Simulation summary

Te substituting for Cl in Cs2AgInCl6 [I4/mmm] (1 in 18) was studied in DFT (r2SCAN), where its cell length a equals 7.505 Å, its c lattice constant equals 10.61 Å, its average of the 2 shortest interatomic distances from the doping site equals 2.798 Å and its ΔV/V (per-atom volumes) equals 2.764 %.
Fe2P2O7 [C2/m] was studied in DFT (r2SCAN), where its cell length a equals 6.513 Å, its b lattice parameter equals 8.039 Å, its c lattice constant equals 4.682 Å, its theoretical density equals 3.946 g cm⁻³, its mean distance to the closest neighbouring atom equals 1.619 Å and its ∠(a, c) of the conventional cell equals 101.3 deg.
Within DFT (PBEsol), CeNiGa6 [P4/mmm] is found to have a cell length a of 4.202 Å and a c lattice constant of 7.768 Å.
Within DFT (r2SCAN), Ni2TiSi6 [P-3m1] is found to have a cell length a of 3.698 Å, a c lattice constant of 10.70 Å, a theoretical density of 4.376 g cm⁻³, a mean distance to the closest neighbouring atom of 2.341 Å and a minimum interatomic distance of 2.281 Å.
Within DFT (r2SCAN), Ag12Cu2Zn [Immm] (remark: doubtful: the k-mesh, or the interpolation on it, may be too coarse) is found to have a cell length a of 3.954 Å, a b lattice parameter of 8.596 Å and a c lattice constant of 14.41 Å.
Mo4C3 [R3m] was studied in DFT (r2SCAN), where its cell length a equals 3.014 Å, its c lattice constant equals 29.91 Å, its theoretical density equals 8.889 g cm⁻³, its mean distance to the closest neighbouring atom equals 2.134 Å and its minimum interatomic distance equals 2.066 Å.
Within DFT (r2SCAN), TiZr2HfN4 [P3m1] is found to have a cell length a of 3.117 Å and a c lattice constant of 10.77 Å.
Within DFT (r2SCAN), lutetium oxysulphide (Lu2O2S) [P-3m1] is found to have a cell length a of 3.700 Å and a c lattice constant of 6.479 Å. When it is measured, a = 3.709, c = 6.486 Å (La2O3 type).
Within DFT (r2SCAN), GaTiF6 [R-3] is found to have a cell length a of 5.057 Å and a c lattice constant of 13.47 Å.
Within hybrid DFT (HSE06), the As_P defect (site 4 of 5) in Al6Ga4P5Sb5 [Cm] (10% As) is found to have a cell length a of 33.68 Å, a b lattice parameter of 4.120 Å, a c lattice constant of 7.149 Å, an average of the 4 shortest interatomic distances from the doping site of 2.489 Å and a ΔV/V (per-atom volumes) of 0.580 %.
Within hybrid DFT (HSE06), Ge substituting for N (site 2 of 2) in orthorhombic ZnSiN2 [Pna21] (1 in 16) is found to have a cell length a of 5.398 Å, a b lattice parameter of 6.370 Å, a c lattice constant of 5.070 Å, an average of the 2 shortest interatomic distances from the doping site of 2.200 Å and a ΔV/V (per-atom volumes) of 5.817 %.
Within DFT (r2SCAN), Al substituting for O (site 3 of 9) in Ba2Ru7O18 [P-1] (1 in 18) is found to have a cell length a of 6.841 Å, a b lattice parameter of 7.417 Å, a c lattice constant of 7.366 Å, an average of the 3 shortest interatomic distances from the doping site of 1.835 Å and a ΔV/V (per-atom volumes) of 1.905 %.
Within DFT (r2SCAN), the Ir_Co defect in ZnCo2RhSc4 [R-3m] (12.5% Ir) is found to have a cell length a of 4.543 Å, a c lattice constant of 22.39 Å, an average of the 14 shortest interatomic distances from the doping site of 2.980 Å and a ΔV/V (per-atom volumes) of 0.187 %.
TiHf2N2 [C2/m] was studied in DFT (r2SCAN), where its cell length a equals 10.05 Å, its b lattice parameter equals 4.615 Å and its c lattice constant equals 6.152 Å.
The Ag_Mn defect in orthorhombic Al6Mn (1 in 6) was studied in DFT (r2SCAN), where its cell length a equals 7.470 Å, its b lattice parameter equals 6.472 Å, its c lattice constant equals 8.805 Å, its average of the 10 shortest interatomic distances from the doping site equals 2.672 Å and its ΔV/V (per-atom volumes) equals 1.723 %.
Within DFT (r2SCAN), the As_Nb defect in body-centered cubic niobium metal (12.5% As) is found to have a cell length a of 3.270 Å, an average of the 8 shortest interatomic distances from the doping site of 2.832 Å and a ΔV/V (per-atom volumes) of -2.880 %.
HgTeSe2 [C2/m] was studied in HSE06+D3, where its cell length a equals 8.002 Å, its b lattice parameter equals 3.962 Å, its c lattice constant equals 7.417 Å, its theoretical density equals 7.232 g cm⁻³, its mean distance to the closest neighbouring atom equals 2.584 Å and its ∠(a, c) of the conventional cell equals 108.3 deg.
P substituting for Te in Pt2Te [P63/mmc] (1 in 8) was studied in DFT (r2SCAN), where its cell length a equals 3.853 Å, its c lattice constant equals 8.911 Å, its average of the 6 shortest interatomic distances from the doping site equals 2.488 Å and its ΔV/V (per-atom volumes) equals -2.398 %.
The Fe_Mn defect in a sheet of NiMn2O8 (1 in 6) was studied in DFT (r2SCAN), where its cell length a equals 4.906 Å, its geometric thickness (center to center of the outermost atoms) equals 6.529 Å, its average of the 4 shortest interatomic distances from the doping site equals 1.620 Å and its relative change in area per atom equals -1.395 %.
Within DFT (r2SCAN), Nb2O2F3 [C2/c] is found to have a cell length a of 13.00 Å, a b lattice parameter of 5.176 Å and a c lattice constant of 5.715 Å. As measured, it has b = 5.161 Å (X-ray diffraction, on the paper's own axes).
In6N5As [P31m] was studied in DFT (r2SCAN), where its cell length a equals 6.349 Å and its c lattice constant equals 5.930 Å.
Ga8NiLa2 [Cmmm] was studied in DFT (PBEsol), where its cell length a equals 6.108 Å, its b lattice parameter equals 6.119 Å and its c lattice constant equals 11.35 Å.
The Ni_Pt defect in PtLuAs [P63/mmc] (1 in 12) was studied in DFT (r2SCAN), where its cell length a equals 4.213 Å, its c lattice constant equals 14.94 Å, its average of the 3 shortest interatomic distances from the doping site equals 2.325 Å and its ΔV/V (per-atom volumes) equals -0.905 %.
Within DFT (r2SCAN), the Ag_Pd defect (4-fold site) in ZnPd3Y2Si4 [P-4m2] (1 in 12) is found to have a cell length a of 4.088 Å, a c lattice constant of 10.27 Å, an average of the 4 shortest interatomic distances from the doping site of 2.575 Å and a ΔV/V (per-atom volumes) of 0.668 %.
GaIn3S4 [Pm] was studied in DFT (PBEsol), where its cell length a equals 4.413 Å, its b lattice parameter equals 3.866 Å and its c lattice constant equals 10.43 Å.
Within hybrid DFT (HSE06), ZnInLaTe3 [P21/m] is found to have a cell length a of 9.754 Å, a b lattice parameter of 4.479 Å, a c lattice constant of 10.21 Å, a theoretical density of 5.383 g cm⁻³, a mean distance to the closest neighbouring atom of 2.970 Å and a ∠(a, c) of the conventional cell of 104.0 deg.
Within DFT (PBEsol), Sb substituting for Ni (site 1 of 2) in CaNi4O8 [R-3m] (25% Sb) is found to have a cell length a of 5.860 Å, a c lattice constant of 16.23 Å, an average of the 6 shortest interatomic distances from the doping site of 2.004 Å and a ΔV/V (per-atom volumes) of 5.814 %.
Within DFT (r2SCAN), Ni3Cs2Te4 [Fmmm] is found to have a cell length a of 6.658 Å, a b lattice parameter of 11.44 Å, a c lattice constant of 15.15 Å, a theoretical density of 5.480 g cm⁻³, a mean distance to the closest neighbouring atom of 2.808 Å and a minimum interatomic distance of 2.504 Å.
The Cl_Te defect (12-fold site) in keithconnite (Pd20Te7) (1 in 14) was studied in DFT (r2SCAN), where its cell length a equals 11.96 Å, its c lattice constant equals 11.18 Å, its average of the 12 shortest interatomic distances from the doping site equals 2.964 Å and its ΔV/V (per-atom volumes) equals -0.630 %.
C substituting for N (site 1 of 3) in HfTi5N5 [P-1] (1 in 15) was studied in DFT (r2SCAN), where its cell length a equals 4.330 Å, its b lattice parameter equals 5.266 Å, its c lattice constant equals 6.043 Å, its average of the 6 shortest interatomic distances from the doping site equals 2.162 Å and its ΔV/V (per-atom volumes) equals 0.480 %.
Within hybrid DFT (HSE06), AuRbCsP [Ama2] is found to have a cell length a of 6.654 Å, a b lattice parameter of 7.652 Å, a c lattice constant of 10.65 Å, a theoretical density of 5.464 g cm⁻³, a mean distance to the closest neighbouring atom of 2.978 Å and a mean separation ⟨d⟩ between gold and its 2 closest neighbors of 2.400 Å.
The Sr_Ba defect (site 2 of 2) in NbBiBa2O6 [C2/c] (1 in 8) was studied in DFT (PBEsol), where its cell length a equals 8.450 Å, its b lattice parameter equals 8.587 Å, its c lattice constant equals 8.494 Å, its average of the 8 shortest interatomic distances from the doping site equals 2.824 Å and its ΔV/V (per-atom volumes) equals -0.428 %.